DFT results

Compound; Symmetry; Case; Functional; Remark; Result; experimental value
TaMoSe3Te; -; sheet; r²SCAN; -; E_vac − E_VBM 5.37 eV; -
tetragonal K4W2OCl10; I4/mmm, no. 139; V_Cl (q = 0) center (3-fold site), 34-atom cell; r²SCAN; -; "average displacement of first-nearest-neighbor atoms away from the defect site 0.078 Å; maximum host-atom displacement Δr_max 3.035 Å"; -
tetragonal TiAu4(100) surface; I4/m, no. 87; 9.7 Å film; r²SCAN; -; density of states within about 0.2 eV of the Fermi energy 0.588 states/eV per atom; -
tetragonal Hf3Mn2Ir; P4/mmm, no. 123; -; r²SCAN; -; "a-axis length 3.182 Å; lattice constant c 9.580 Å"; -
ordered HfS1.5Se0.5; -; freestanding sheet; HSEsol; -; "calculated widest gap in the density of states around EF 1.758 eV; calculated energy of the lowest unoccupied state relative to the highest occupied state 1.758 eV"; -
tetragonal CaPt2GaSn(101) surface; P4/nmm, no. 129; 7.9 Å film; GGA-PBEsol; -; density of states within about 0.2 eV of the Fermi energy 0.473 states/eV per atom; -
tetragonal CsK4CuO2Se; P4/mmm, no. 123; As_O center, 1 in 8; r²SCAN+D3(BJ); -; substitution energy E_sub 4.19 eV; -
monoclinic calcium pyrovanadate(110) surface; C2/m, no. 12; 5.6 Å film; r²SCAN+D3(BJ)-ATM; -; E_vac − E_VBM 7.12 eV; -
tetragonal NbIr2; I41/amd, no. 141; -; r²SCAN; -; "a-axis length 3.900 Å; lattice constant c 24.11 Å; mass density 17.29 g cm⁻³; mean nearest-neighbor separation 2.724 Å; closest atom–atom distance 2.706 Å"; -
La2SbO2; I4/mmm; (101) surface, 3.8 Å film; vdW-DF-cx; doubtful: the cells may differ in a second way, such as a distortion that only some of them made, so their differences needn't come from the stated change; density of states within about 0.2 eV of the Fermi energy 0.477 states/eV per atom; -
monoclinic Pd3Se4; C2/m, no. 12; -; HSE; -; atomic volume 19.5 Å³/atom; -
InGa2P2Sb; Imm2; (010) surface, 6.2 Å film; optB88-vdW; doubtful: it includes the strain energy of another functional's geometry; E_surf 0.71 J/m^2; -
rhombohedral tantalum disulfide; R-3m, no. 166; O_S center (site 1 of 2), 1 in 16; r²SCAN; doubtful: it includes the strain energy of another functional's geometry; substitution energy E_sub -1.80 eV; -
orthorhombic ordered Ge1.5Si1.5C2; Imm2, no. 44; Ga_Ge center (site 1 of 3), 1 in 15; DFT-LDA; -; density of states within about 0.4 eV of the Fermi energy 0.113 states/eV per atom; -
monoclinic IrPt7Ni2; Cm, no. 8; -; SevenNet-l3i5 (machine-learned potential); -; "shear sound speed (polycrystalline) 1.878 km/s; ΘD (elastic) 255.2 K"; -
rhombohedral CuInSi2O6; R3, no. 146; Sb_Si center (site 1 of 2), 1 in 8; rMS-RPBEl; doubtful: it includes the strain energy of another functional's geometry; substitution energy E_sub 5.24 eV; -
PbSnO3; C2/m; (110) surface, 12.7 Å film; r²SCAN; -; calculated minimum direct band gap 2.483 eV; bulk PbSnO3 (Fd-3m): band gap 2.8 eV (powder, UV-vis diffuse reflectance)
rhombohedral Sc4Ir3Ag(11-20) surface; R-3m, no. 166; 4.6 Å film; HSE; -; E_vac − EF 3.59 eV; -
monoclinic HfNb2Mo8; C2/m, no. 12; Pb_Nb center, 25% Pb; r²SCAN+SOC; -; density of states within about 0.4 eV of the Fermi energy 0.620 states/eV per atom; -
LiNbO3-type zinc metastannate; -; W_Zn center, 1 in 8; HSE; doubtful: it includes the strain energy of another functional's geometry; substitution energy E_sub 3.02 eV; -
tetragonal PtCu4(110) surface; I4/mmm, no. 139; 3.9 Å film; SevenNet-l3i5 (machine-learned potential); -; E_surf 1.61 J/m^2; -
tetragonal Cs5HBr4(001) surface; I4/mmm, no. 139; 17.6 Å film; r²SCAN; -; E_surf 0.09 J/m^2; -
Ti; Im-3m; -; PET-OMat-S (machine-learned potential); -; atomic volume 17.2 Å³/atom; volume 17.68 Å³/atom (298 K, diffraction)
monoclinic SrClBr; Pm, no. 6; V_Sr (q = 0) center (next to 4 Br and 3 Cl), 24-atom cell; RS-DDH; -; calculated energy of the lowest unoccupied state relative to the highest occupied state 4.130 eV; -